Computed values

Experimentally, ZnBaOS (Cmcm) has a = 3.962, b = 12.854, c = 6.117 Å (240 K, diffraction, on the paper's own axes). ZnBaOS in Cmcm was studied in PBE+D3, where its unit-cell parameter a equals 3.931 Å, its b-axis length equals 12.843 Å and its lattice parameter c equals 6.088 Å.
Experiment gives Ca5P3O12F (P63/m) a = 9.368, c = 6.884 Å (hexagonal). apatite Ca5P3O12F was studied in revTPSS, where its unit-cell parameter a equals 9.390 Å and its lattice parameter c equals 6.896 Å.
Measurements on Mn2Hf (P63/mmc) find a = 4.995, c = 8.213 Å (MgZn2 type, X-ray powder diffraction). MgZn2-type Mn2Hf was studied in BLYP, where its unit-cell parameter a equals 4.981 Å and its lattice parameter c equals 8.233 Å.
Experiment gives AuCsCl3 (I4/mmm) a = 7.49, c = 10.87 Å (tetragonal perovskite superlattice). Within r²SCAN, tetragonal AuCsCl3 perovskite in I4/mmm is found to have a unit-cell parameter a of 7.451 Å and a lattice parameter c of 10.981 Å.
Experimentally, PbTe (Fm-3m) has a = 6.46 Å (cubic, 298 K). rock-salt PbTe was studied in r2SCAN+D4, where its unit-cell parameter a equals 6.509 Å.
GdCd4O(BO3)3 in Cm was studied in GGA-PBE, where its unit-cell parameter a equals 8.023 Å, its b-axis length equals 15.921 Å, its lattice parameter c equals 3.566 Å and its lattice angle β equals 100.34 °.
When GdB6 (Pm-3m) is measured, a = 4.108 Å (cubic, CsCl type). GdB6 in Pm-3m was studied in HSE, where its unit-cell parameter a equals 4.094 Å.
As measured, CuTe (Pmmn) has a = 3.149, b = 4.086, c = 6.946 Å (on the paper's own axes). Within GGA-PBE, vulcanite CuTe in Pmmn is found to have a unit-cell parameter a of 3.268 Å, a b-axis length of 4.016 Å and a lattice parameter c of 7.776 Å.
Within HSE06+D3, KGaSnSe4 in I222 is found to have a unit-cell parameter a of 6.379 Å, a b-axis length of 7.963 Å and a lattice parameter c of 7.966 Å.
Experimentally, Ga3Co (P42/mnm) has a = 6.26, c = 6.48 Å (Ga3Co type, tP16). Ga3Co in P42/mnm was studied in revTPSS, where its unit-cell parameter a equals 6.164 Å and its lattice parameter c equals 6.331 Å.
In the lab, Zn (P63/mmc) shows a = 2.665, c = 4.947 Å (293 K). Within HSE, hcp Zn is found to have a unit-cell parameter a of 2.642 Å and a lattice parameter c of 5.065 Å.
Experiment gives K2O (Fm-3m) a = 6.449 Å (antifluorite). Within BLYP, antifluorite K2O is found to have a unit-cell parameter a of 6.554 Å.